## ordered GeSe0.5Te0.5, nanosheet
DFT (PBEsol) results
lattice parameter along the a axis: 4.053 Å
length of lattice vector b: 4.187 Å
⟨d_NN⟩: 2.595 Å
vertical height h between the lowest and highest atoms: 2.841 Å

## C2Cl4N3P (Cmcm), -1% uniaxial strain along [001]
HSE06+D3 results
lattice parameter along the a axis: 7.289 Å
length of lattice vector b: 12.89 Å
lattice parameter c: 8.679 Å
ρ_calc: 1.946 g/cm^3
⟨d_NN⟩: 1.553 Å
minimum first-shell coordination distance d_min of Cl: 1.721 Å

## ordered Si0.5Ge0.3Sn0.2 (Cm, #8), [001] axis strained uniaxially by -1.5%
r2SCAN meta-GGA results
lattice parameter along the a axis: 13.40 Å
length of lattice vector b: 4.049 Å
lattice parameter c: 9.753 Å
ρ_calc: 4.274 g/cm^3
⟨d_NN⟩: 2.414 Å
minimum first-shell coordination distance d_min of Sn: 2.578 Å

## FeNiF6 (iron nickel fluoride) (R-3, #148), at a pressure of 2 GPa
r2SCAN meta-GGA results
lattice parameter along the a axis: 4.821 Å
lattice parameter c: 13.15 Å
ρ_calc: 4.302 g/cm^3
⟨d_NN⟩: 1.884 Å
minimum first-shell coordination distance d_min of Ni: 1.893 Å
largest Ni–ligand distance in the first coordination shell: 1.893 Å

## C4H7I2NS2 (Cc), +0.8% uniaxial strain along [010]
r2SCAN meta-GGA results
remark: doubtful: two programs disagree under PBEsol
lattice parameter along the a axis: 16.34 Å
lattice parameter c: 12.90 Å
expt.: C4H7I2NS2 (Cc): a = 16.121, b = 5.95, c = 13.105 Å (293 K, X-ray diffraction, on the paper's own axes)

## CaPS3 (R-3, #148)
HSE06+D3 results
lattice parameter along the a axis: 6.504 Å
lattice parameter c: 19.90 Å
ρ_calc: 2.286 g/cm^3
⟨d_NN⟩: 2.184 Å
minimum first-shell coordination distance d_min of Ca: 2.836 Å
largest Ca–ligand distance in the first coordination shell: 2.897 Å

## Cu2GeS3 (Imm2, #44)
r2SCAN meta-GGA results
lattice parameter along the a axis: 3.746 Å
length of lattice vector b: 11.10 Å
lattice parameter c: 5.277 Å
ρ_calc: 4.478 g/cm^3
⟨d_NN⟩: 2.246 Å
minimum first-shell coordination distance d_min of Ge: 2.210 Å
expt.: Cu2GeS3 (tetragonal): density = 4.46 g/cm³ (experimental, not X-ray)

## ordered FeTe0.5Se0.5S (Pm, #6), (100)-plane biaxial strain: +3%
r2SCAN meta-GGA results
lattice parameter along the a axis: 4.752 Å
length of lattice vector b: 3.671 Å
lattice parameter c: 5.910 Å
ρ_calc: 6.183 g/cm^3
⟨d_NN⟩: 2.348 Å
minimum first-shell coordination distance d_min of Se: 2.405 Å

## C40 VSi2, (11-20)-plane biaxial strain: +0.5%
r2SCAN meta-GGA results
lattice parameter along the a axis: 4.549 Å
lattice parameter c: 6.353 Å
ρ_calc: 4.702 g/cm^3
⟨d_NN⟩: 2.482 Å
minimum first-shell coordination distance d_min of V: 2.499 Å
largest V–ligand distance in the first coordination shell: 2.666 Å
expt.: unstrained VSi2 (CrSi2 type, P6222): density = 4.71 g/cm³ (X-ray density); unstrained VSi2 (P6222): a = 4.571, c = 6.372 Å

## Pd2Co3Pt2Ni intermetallic (I-4m2, #119)
r2SCAN meta-GGA results
lattice parameter along the a axis: 3.807 Å
lattice parameter c: 14.61 Å
ρ_calc: 13.16 g/cm^3
⟨d_NN⟩: 2.633 Å
minimum first-shell coordination distance d_min of Ni: 2.630 Å
largest Ni–ligand distance in the first coordination shell: 2.692 Å

## V4Al3 (I4/mmm)
r2SCAN meta-GGA results
lattice parameter along the a axis: 3.133 Å
lattice parameter c: 20.24 Å
ρ_calc: 4.758 g/cm^3
⟨d_NN⟩: 2.574 Å

## RaAg2SiS4 (I222, #23)
HSE06 hybrid DFT results
lattice parameter along the a axis: 6.631 Å
length of lattice vector b: 7.092 Å
lattice parameter c: 8.240 Å
ρ_calc: 5.126 g/cm^3
⟨d_NN⟩: 2.370 Å
minimum first-shell coordination distance d_min of Ag: 2.484 Å

## Be2Mg3Se2Te3 (R3m)
HSE06 hybrid DFT results
lattice parameter along the a axis: 4.160 Å
lattice parameter c: 52.43 Å
ρ_calc: 4.004 g/cm^3
⟨d_NN⟩: 2.504 Å
minimum first-shell coordination distance d_min of Te: 2.414 Å
largest Te–ligand distance in the first coordination shell: 2.787 Å

## GaAl7P2As6 (Pm), -2% biaxial strain in the (100) plane
HSE06 hybrid DFT results
lattice parameter along the a axis: 6.971 Å
length of lattice vector b: 3.897 Å
lattice parameter c: 12.92 Å
ρ_calc: 3.690 g/cm^3
⟨d_NN⟩: 2.396 Å
minimum first-shell coordination distance d_min of Ga: 2.384 Å

## ordered Mg0.375Cd0.25Zn0.375O (Cm, #8), at a pressure of 12 GPa
r2SCAN meta-GGA results
lattice parameter along the a axis: 21.92 Å
length of lattice vector b: 3.226 Å
lattice parameter c: 5.572 Å
ρ_calc: 5.418 g/cm^3
⟨d_NN⟩: 1.943 Å
minimum first-shell coordination distance d_min of Zn: 1.914 Å

## 2H-MoTe2 (P63/mmc), +1.5% biaxial strain in the (11-20) plane
r²SCAN+rVV10 results
lattice parameter along the a axis: 3.578 Å
lattice parameter c: 14.39 Å
ρ_calc: 7.380 g/cm^3
⟨d_NN⟩: 2.722 Å
minimum first-shell coordination distance d_min of Mo: 2.722 Å
largest Mo–ligand distance in the first coordination shell: 2.735 Å
expt.: unstrained MoTe2 (2H (α), P63/mmc): density = 7.8 g/cm³; unstrained MoTe2 (2H, P63/mmc): a = 3.518, c = 13.974 Å (literature diffraction data)